{"compound": "Al3 Au2 Ni1 Sc2 Zr1", "system": "thin (010)-oriented layer, thickness ≈ 12 Å, indexed as {10-10} in the underlying hexagonal cell, Cu substituted for the outermost Au", "method": "r2SCAN meta-GGA", "work function [eV]": 3.66}
{"compound": "Sr2Ag2NiO2Se2", "space_group": "I4/mmm", "system": "(100) surface, 5.9 Å film", "method": "HISS", "remark": "doubtful", "electron affinity χ [eV]": 3.34}
{"compound": "FePd5Sb", "space_group": "P4/mmm", "system": "neutral Sb vacancy, 28-atom cell", "method": "TM", "D(E) averaged from about 0.4 eV below to about 0.4 eV above EF [states/eV per atom]": 0.640, "cell spin magnetic moment [μB]": 0.000, "maximum local spin moment [μB]": 3.403}
{"compound": "Ag15InSn4", "space_group": "P4/mmm", "system": "neutral O interstitial, 40-atom cell", "method": "GGA-PBEsol", "D(E) averaged from about 0.4 eV below to about 0.4 eV above EF [states/eV per atom]": 0.315}
{"compound": "Sc3Au2Cu", "space_group": "P4/mmm", "system": "(110) surface, 7.0 Å film", "method": "r2SCAN meta-GGA", "surface energy [J m-2]": 1.30}
{"compound": "Ni2 Ti3 Zr2", "space_group": "C2/m, No. 12", "system": "substitutional gold impurity at the nickel site (Au_{Ni}), substituted fraction x = 1/8", "method": "PET-OMat-S (machine-learned potential)", "substitution energy [eV]": 0.11}
{"compound": "Ag1 Au5 In6 Sn3", "space_group": "P1, No. 1", "system": "substitutional bismuth impurity at the indium site (Bi_{In}) (site 1 of 6), substituted fraction x = 1/12", "method": "mBEEF", "remark": "doubtful: it includes the strain energy of another functional's geometry", "substitution energy [eV]": 0.61}
{"compound": "In2PSb", "space_group": "P1", "system": "neutral Sb-on-In antisite (site 2 of 4), 32-atom cell", "method": "HSE06 hybrid DFT", "calculated energy gap between occupied and unoccupied states [eV]": 0.000}
{"compound": "Nb3 S6 Ti1", "space_group": "P6₃22, No. 182", "system": "substitutional nitrogen impurity at the sulfur site (N_{S}), substituted fraction x = 1/24", "method": "PBEsol+DMFT", "long-time d-shell moment in the paramagnet (maximum over sites) [μB]": 1.008, "maximum instantaneous local moment of a d shell [μB]": 1.663}
{"compound": "Ni1 O3 Sr1", "space_group": "Pm3̄m, No. 221", "system": "neutral vacancy on the nickel sublattice (V_{Ni}), 40-atom cell, chemical potentials of the pure elements", "method": "GGA-PBEsol", "remark": "doubtful", "E_form [eV]": 4.35}
{"compound": "Ga1 In1 P1 Sb1", "space_group": "Pmm2, No. 25", "system": "neutral indium on the antimony site (In_{Sb}) (next to 4 In), 32-atom cell, chemical potentials of the pure elements", "method": "HSE06 hybrid DFT", "remark": "doubtful: it includes the strain energy of another functional's geometry", "E_form [eV]": 1.29}
{"compound": "L12 CrPt₃", "system": "(111) slab, t_film = 8.9 Å", "method": "AM05", "remark": "doubtful", "D(E) averaged from about 0.2 eV below to about 0.2 eV above EF [states/eV per atom]": 1.492}
{"compound": "Cs2SnCl6", "space_group": "P-3m1", "method": "PET-MAD-S 1.6+D3(BJ) (machine-learned potential)", "compression modulus [GPa]": 15}
{"compound": "YInO3", "space_group": "Pnma", "method": "GGA-PBEsol", "mean atomic volume [A^3/atom]": 12.8, "expt.": "YInO3 (P63cm): volume 13.86 Å³/atom (diffraction)"}
{"compound": "TaMo3", "space_group": "P4/mmm", "system": "neutral Mo vacancy (site 3 of 4), 32-atom cell, Mo-rich", "method": "r2SCAN meta-GGA", "E_form [eV]": 4.18}
{"compound": "I6 Mg2 Mn1", "space_group": "P3̄1m, No. 162", "method": "DFT-LDA", "calculated energy gap [eV]": 1.73}